Al4As3Sb (Pmm2), -2.4% biaxial strain in the (100) plane, other dimensions held
functional: GGA-PBE
mean distance to the nearest neighbour: 2.466 Å
shortest distance from Sb to its first shell of neighbours: 2.607 Å
longest distance from Sb to its first shell of neighbours: 2.613 Å

Ti3HfN4 (#166)
functional: GGA-PBEsol
density: 7.976 g/cm³
mean distance to the nearest neighbour: 2.133 Å
lattice constant a: 3.034 Å
lattice constant c: 29.62 Å
mean distance from the Ti site to its 6 nearest neighbours: 2.125 Å

β-Si3N4, uniaxially strained by -2.4% along [1-100]
functional: GGA-PBE
computed smallest direct gap: 4.449 eV
measured: unstrained Si3N4 (cubic spinel, Fd-3m): band gap 4.8 eV (powder, soft X-ray absorption and emission spectroscopy)

Ba2SrSi6N2O12 (P3), at 6 GPa
functional: r²SCAN
mean electron effective mass: 0.55 electron masses